First-principles data

Calculations on Cu2BiScSe4 (Amm2, orthorhombic) with PBE0 yield a computed lowest direct band-gap energy E_dir of 1.998 eV and a median optical transition energy of 4.687 eV.
Calculations on strontium zinc oxide (Cmcm, orthorhombic) with PBEsol yield a computed lowest direct band-gap energy E_dir of 2.118 eV. Measurements on SrZnO2 (Pnma) find a band gap of 3.95 eV (nanostructure, optical absorption edge).
With HSE06, we obtain for 6H-zinc sulfide (ε_[11-20] = +1.5%, uniaxial) a computed lowest direct band-gap energy E_dir of 3.280 eV, a harmonic mean of the directional hole effective masses of 0.439 m_0, an energy relative to the unstrained structure of 1.024 meV atom⁻¹ and a uniaxial stress σ (positive in tension) of 1.298 GPa. Measurements on unstrained ZnS (6H, P63mc) find a band gap of 3.84 eV. Measurements on unstrained ZnS (phase not stated) find a hole mass of 0.58 m_e (300 K, zincblende and wurtzite not distinguished).
Calculations on Sr2W3O8 (C2/m, monoclinic) (biaxial ε∥ = -2.4%, (010) plane) with HSE06 (remark: doubtful) yield a computed lowest direct band-gap energy E_dir of 0.221 eV.
Calculations on xenon (Fm-3m, cubic) (at a pressure of 4 GPa) with GW (G0W0@HSE06) yield a computed lowest direct band-gap energy E_dir of 9.457 eV. Experimentally, Xe (fcc, Fm-3m) at ambient pressure has a band gap of 9.3 eV.
With TPSS, we obtain for KPN2 (Fd-3m) a computed lowest direct band-gap energy E_dir of 2.835 eV.
Calculations on Mg3Zn3S4Se2 (P3m1, trigonal) (ε_[1-100] = +2%, uniaxial) with PBEsol yield a computed lowest direct band-gap energy E_dir of 1.841 eV.
Calculations on NaBSe2 (I-42d) with HSE06 yield a computed lowest direct band-gap energy E_dir of 3.417 eV and a harmonic mean of the directional hole effective masses of 0.390 m_0.
Calculations on CH4N2Te (Pnma, orthorhombic) with PBEsol+D3(BJ) yield a computed lowest direct band-gap energy E_dir of 2.759 eV.
With r²SCAN+D4, we obtain for Si2HCl5 (P2_1/c, monoclinic) (ε_[001] = +1.2%, uniaxial) a computed lowest direct band-gap energy E_dir of 5.424 eV.
With GW (G0W0@r²SCAN), we obtain for C3H6MoN2O6 (P2_1/m, monoclinic) (at a pressure of 3 GPa) a computed lowest direct band-gap energy E_dir of 5.359 eV.
With WC, we obtain for GaBN2 (P3m1, trigonal) (biaxial ε∥ = -1%, (0001) plane) a computed lowest direct band-gap energy E_dir of 3.227 eV.
Calculations on BeZn4Te5 (I-4, tetragonal) (lattice fixed to that of BeCd4Te5) with DD-PBE0 yield a computed lowest direct band-gap energy E_dir of 1.591 eV.
With TASK, we obtain for C20H14S2 (P2_1/c, monoclinic) (at a pressure of 4 GPa) a computed lowest direct band-gap energy E_dir of 1.185 eV.
Calculations on SnSb2Te4 (R-3m, rhombohedral) with HSE06 yield a computed lowest direct band-gap energy E_dir of 0.499 eV.
With evGW0@r²SCAN, we obtain for NaLiSc2S4 (P3m1) (at 16 GPa) a computed lowest direct band-gap energy E_dir of 3.917 eV.
Calculations on Sr4CrFeO6 (C2/m, monoclinic) (under uniaxial strain of +1.6% in the [001] direction, other dimensions fixed) with HSE06 yield a computed lowest direct band-gap energy E_dir of 1.860 eV and a maximum site-projected spin moment of 3.604 Bohr magnetons.
With DD-r²SCANH, we obtain for Pb2ZnF6 (I4/mmm, tetragonal) (lattice fixed to that of Ba2ZnF6) a computed lowest direct band-gap energy E_dir of 7.421 eV and a median optical transition energy of 11.64 eV.
With HSE06, we obtain for Ca2TiO4 (P4_122, tetragonal) (ε_[001] = +1.5%, uniaxial) a computed lowest direct band-gap energy E_dir of 4.918 eV, an energy relative to the unstrained structure of 0.313 meV atom⁻¹ and a uniaxial stress σ (positive in tension) of 0.773 GPa.
With LC-ωPBE, we obtain for C5H6N2O4 (P-1, triclinic) (at a pressure of 3 GPa) a computed lowest direct band-gap energy E_dir of 10.62 eV.
Calculations on MgTa2S4 (Imm2) (at 12 GPa) with PBEsol (remark: doubtful: the gap is so narrow that the bands may be crossed or inverted) yield a computed lowest direct band-gap energy E_dir of 0.363 eV.
Calculations on Al5Ga3N8 (C222, orthorhombic) with DD-r²SCANH yield a computed lowest direct band-gap energy E_dir of 4.298 eV.
With PBEsol, we obtain for CeCuPO (R-3m, rhombohedral) a computed lowest direct band-gap energy E_dir of 0.160 eV.
Calculations on kawazulite (Bi2Te2Se) (ε_[1-100] = -1.5%, uniaxial) with TM yield a computed lowest direct band-gap energy E_dir of 0.408 eV. In experiments on unstrained Bi2Te2Se (kawazulite, rhombohedral tetradymite-type, R-3m), the band gap is 0.28 eV (295 K, infrared transmission).
Calculations on MgPb4S5 (R-3m, rhombohedral) with HSE06 yield a computed lowest direct band-gap energy E_dir of 1.097 eV.
With HSE06, we obtain for ScAl6GaN8 (P3m1, trigonal) (ε_[0001] = +1.2%, uniaxial) a computed lowest direct band-gap energy E_dir of 4.289 eV and a median optical transition energy of 9.675 eV.
Calculations on scheelite calcium tungstate with HSE06 yield a computed lowest direct band-gap energy E_dir of 5.740 eV.
Calculations on sodium niobate (P4mm, tetragonal) ([001], [110] shear strain component = +5.4%) with r2SCAN yield a computed lowest direct band-gap energy E_dir of 3.407 eV. In the lab, unstrained NaNbO3 (Pbcm) shows a smallest direct gap of 4.45 eV (295 K, spectroscopic ellipsometry).
With PBEsol, we obtain for Cd3Mg3S2Se4 (P3m1, trigonal) (ε_[11-20] = -3%, uniaxial) a computed lowest direct band-gap energy E_dir of 1.081 eV.
Calculations on Ag3CuSe2 (R32, rhombohedral) ((11-20) in-plane biaxial strain of -1.5%, no out-of-plane cell relaxation) with r2SCAN (remark: doubtful: the gap is so narrow that the bands may be crossed or inverted) yield a computed lowest direct band-gap energy E_dir of 0.446 eV.
With r2SCAN, we obtain for CaZn2O3 (I-4m2) a computed lowest direct band-gap energy E_dir of 1.955 eV.
With rev-vdW-DF2, we obtain for As4Te5 (P2_1/m, monoclinic) a computed lowest direct band-gap energy E_dir of 0.551 eV.